When GaNi₂Pt (P4/mmm) is calculated with mBEEF, the net moment is 0.3 μB/atom. When Ag₂EuGaGe (I4mm) is calculated with LDA, the net moment is 1.4 μB/atom. When LiFeSn2O6 (R3) is calculated with OFR2 (remark: not the ground state), the net moment is 0.5 μB/atom. When antiperovskite AlCGd₃ is calculated with r2SCAN-L, the net moment is 4.2 μB/atom. When Ge₂MnPdSr (F222) is calculated with optB86b-vdW, the net moment is 0.6 μB/atom. We ran r2SCAN+SOC on RuCo2Ga (Fm-3m) (on the lattice of FeCo2Ga) and found that its net moment is 1.2 μB/atom. When Au₃MnS₄ (I-42m) is calculated with TM, the net moment is 0.3 μB/atom. We ran HSE06 on magnetite (Fe3O4) (Fd-3m) (at 5 GPa) (remark: doubtful: the run may have ended in a false, metastable or unconverged electronic or spin state) and found that its net moment is 2.0 μB/atom. When Fe3O4 (Fd-3m) at ambient pressure is measured, the saturation moment per atom is 0.6 μB (0 K). We ran r2SCAN+rVV10 on HfMnRuTi (P4mm) and found that its net moment is 0.2 μB/atom. We ran rev-vdW-DF2 on VPd3 (Pm-3m) and found that its net moment is 0.3 μB/atom. When LiMnNaScSe₄ (P2/m) is calculated with HSE06, the net moment is 0.5 μB/atom. We ran MS-B86bl on Mn₂Sb (P4/nmm) (remark: not the ground state) and found that its net moment is 2.4 μB/atom. As measured, Mn2Sb (P4/nmm) has a saturation moment per atom of 0.627 μB (tetragonal). When CGaMn₃ (Pm-3m) is calculated with HISS, the net moment is 2.4 μB/atom. Measurements on it find a saturation moment per atom of 0.6622 μB (powder, in a saturating field, 4.2 K, high-field magnetisation). We ran PBEsol on Pd₂PtV (P4/mmm) and found that its net moment is 0.3 μB/atom. We ran PBEsol+U+SOC on EuAg2Si2 (I4/mmm) and found that its net moment is 1.4 μB/atom. When Fe₂MnPt₃ (P2/m) (constrained to the MnFe₂Ni₃ lattice) is calculated with rVV10+SOC (remark: doubtful), the net moment is 0.3 μB/atom. We ran vdW-DF-C09 on F₆OsRb (R-3m) (constrained to the CsOsF₆ lattice) and found that its net moment is 0.4 μB/atom. We ran B1WC on Br₆HOs (C2/m) (under 2 GPa pressure) and found that its net moment is 0.0 μB/atom. When S₆TiVZr (P3m1) (constrained to the ZrTiSnS₆ lattice) is calculated with r2SCAN+D3(BJ), the net moment is 0.1 μB/atom. When FeSiSn (I4/mmm) is calculated with PBEsol, the net moment is 0.1 μB/atom. When MnO₆SSr₂ (Fm-3m) is calculated with r2SCAN (remark: not the ground state), the net moment is 0.5 μB/atom. When Hf₂S₃Se₃V (P3m1) is calculated with optB88-vdW, the net moment is 0.1 μB/atom. When FeIrMnSn (Pmmm) is calculated with LDA, the net moment is 1.1 μB/atom. When F₆NiSn₂ (P-3) is calculated with rVV10, the net moment is 0.2 μB/atom. We ran LDA on FePt2Ni (P4/mmm) (+0.5% biaxial strain in the (001) plane) and found that its net moment is 1.1 μB/atom. When Co₃CuN (Pm-3m) is calculated with optB86b-vdW, the net moment is 0.8 μB/atom. When MnTaTi₂V (Fmm2) is calculated with PBEsol, the net moment is 0.0 μB/atom. We ran OFR2 on VFe4Pd (F-43m) (remark: doubtful) and found that its net moment is 1.0 μB/atom. When Al₃GeMn₄ (P4/mmm) is calculated with PBEsol, the net moment is 0.8 μB/atom. We ran PBEsol on Al₂Fe₇ (P-3m1) (ε_biax = +3.6% in the (0001) plane) and found that its net moment is 1.7 μB/atom. When Mn3GaN (Pm-3m) is calculated with r2SCAN+rVV10, the net moment is 2.0 μB/atom. When FRuS (P3m1) is calculated with HSE06, the net moment is 0.3 μB/atom.